DFT results

When YNiGe3 (Cmmm) is measured, a = 4.06, b = 21.529, c = 4.063 Å (SmNiGe3-type orthorhombic, powder XRD, on the paper's own axes). vdW-DF-cx predicts that YNiGe3 [Cmmm] has a unit cell dimension a of 4.056 Å, a b lattice parameter of 21.484 Å and a unit-cell parameter c of 4.041 Å. Experimentally, In4 Te3 (Pnnm) has a = 12.749 Å (single crystal, single-crystal X-ray diffraction, on the paper's own axes). HSE gives In4 Te3 [Pnnm, #58] a unit cell dimension a of 12.942 Å, a b lattice parameter of 16.166 Å and a unit-cell parameter c of 4.447 Å. Measurements on CrB (Cmcm) find a = 2.967, b = 7.868, c = 2.931 Å (Guinier-Hägg X-ray diffraction, on the paper's own axes). optB88-vdW predicts that CrB [Cmcm] has a unit cell dimension a of 2.931 Å, a b lattice parameter of 7.842 Å and a unit-cell parameter c of 2.912 Å. vdW-DF-cx gives NaCeP2Se6 [P21/c] a unit cell dimension a of 12.029 Å, a b lattice parameter of 7.655 Å, a unit-cell parameter c of 11.602 Å and a β of 111.57 degrees. r2SCAN+D3 predicts that H4B2O4 [P21/c] has a unit cell dimension a of 7.174 Å, a b lattice parameter of 7.620 Å, a unit-cell parameter c of 6.860 Å and a β of 114.27 degrees. As measured, Ce15B8N25 (R-3c) has a = 14.5, c = 21.155 Å (diffraction). r2SCAN+D3 predicts that Ce15B8N25 [R-3c] has a unit cell dimension a of 14.164 Å and a unit-cell parameter c of 20.838 Å. When B6O (R-3m) is measured, a = 5.367, c = 12.325 Å. r²SCAN gives alpha-B6O a unit cell dimension a of 5.373 Å and a unit-cell parameter c of 12.276 Å. As measured, Se3 Zr1 (P21/m) has a = 5.415, b = 3.753 Å (monoclinic quasi-1D Se3 Zr1, 300 K, powder XRD, on the paper's own axes). SCAN predicts that Se3 Zr1 [P21/m, #11] has a unit cell dimension a of 5.451 Å, a b lattice parameter of 3.774 Å, a unit-cell parameter c of 9.695 Å and a β of 97.73 degrees. revTPSS predicts that S1 Se1 Zr1 [P3m1, #156] has a unit cell dimension a of 3.713 Å and a unit-cell parameter c of 6.374 Å. Measurements on SnS (Pnma) find a = 11.2, b = 3.987, c = 4.334 Å (diffraction, on the paper's own axes). RPBE predicts that alpha-SnS [Pnma, #62] has a unit cell dimension a of 12.230 Å, a b lattice parameter of 4.024 Å and a unit-cell parameter c of 4.729 Å. Experimentally, Ca3Fe2Si3O12 (Ia-3d) has a = 12.048 Å (298 K, X-ray powder diffraction). BEEF-vdW gives andradite (Ca3Fe2Si3O12) a unit cell dimension a of 12.222 Å. Measurements on ZnWO4 (P2/c) find a = 4.699, b = 5.729, c = 4.937 Å (single crystal, 293 K, single-crystal X-ray diffraction, on the paper's own axes). vdW-DF3-opt2 predicts that monoclinic ZnWO4 has a unit cell dimension a of 4.683 Å, a b lattice parameter of 5.744 Å, a unit-cell parameter c of 4.935 Å and a β of 90.58 degrees.